First-principles data

Compound & Symmetry & System & Functional & Result & lab value \\
\hline
MgHg$_2$Cd$_2$Te$_5$ & Cm & - & an optimally tuned hybrid with spin-orbit coupling & computed band gap 1.07 eV & - \\
CuInTeS & I212121 & gap: own, wavelength: 589, thickness: 500 & r2SCAN with independent particles and r2SCANh's gap, where absorption reaches 1 per μm & photon energy at which absorption reaches 1 per μm 0.89 eV & - \\
CaZn$_2$P$_2$ & P$\bar{3}$m1 & - & r2SCAN+rVV10 & density 4.11 g/cm³; energy above competing phases -105 meV/atom; cohesive energy 3.38 eV/atom & - \\
CrZn$_5$(130) slab & Cmmm & - & DFT (r2SCAN) & work function 4.33 eV & - \\
Sc6As5Te & P63/mmc & - & DFT (r2SCAN) & bulk modulus 88 GPa & - \\
La$_2$Cu$_7$Ga$_3$ & P2/m & - & phonons alone in r2SCAN, at 300 K & mean free path of electrons at 300 K in r2SCAN 6.5 nm & - \\
Ge4Te3Se & R3m & - & strained cells' levels (r2SCAN, without spin-orbit coupling) & electrons' deformation potential 1.1 eV & - \\
BiSc3S6 & P21/m & - & strained cells' stresses (r2SCAN+rVV10) & longitudinal modulus, as AMSET was given it 130 GPa & - \\
Ca$_2$Ga$_2$O$_5$(100) slab & Pbca & - & DFT (r2SCAN) & surface energy 1.25 J/m² & - \\
BaLaO(103) slab & P4/nmm & - & r2SCAN+rVV10 & surface energy 0.55 J/m² & - \\
L10 iron palladium & - & - & OFR2 & formation energy -0.04 eV per atom & - \\
Pt$_4$Si & P4/nmm & - & r2SCAN+rVV10 & formation energy -0.46 eV per atom & - \\
La$_7$Ni$_3$ & P6$_3$mc & - & DFT (r2SCAN) & volume 28.4 Å³ per atom & volume 28.83 Å³/atom (diffraction) \\
Zr$_3$AlC & Pm$\bar{3}$m & - & DFT (r2SCAN) & magnetic moment 0.00 μB per atom & - \\
Nb$_6$Si$_5$(001) slab & Ibam & - & DFT (r2SCAN) & surface energy 2.04 J/m² & - \\
ZnB4O7 & Cmcm & - & DFT (r2SCAN) & computed band gap 6.32 eV & - \\